Computed values

At the PBEsol level, Be₂Zn₃S₃Te₂ [R3m] shows an average volume per atom of 20.4 Å³ per atom.

According to PBEsol, Ba₂Zn₂SiPb [Amm2] has an average DOS within approximately ±0.4 eV of the Fermi level of 0.426 states/eV per atom.

At the HSE06 level, Y₄Sc [I4/m] (on the lattice of La4Sc) shows a theoretical bandgap of 0.00 eV.

At the r²SCAN level, NiCuSb2 [P-3m1] shows a length of lattice vector a of 4.064 angstrom, a unit-cell parameter c of 5.106 angstrom, a volumetric mass density of 8.318 g/cc and a mean nearest-neighbour distance of 2.583 angstrom. Measurements on it find a = 4.057, c = 5.134 Å (300 K, synchrotron powder XRD).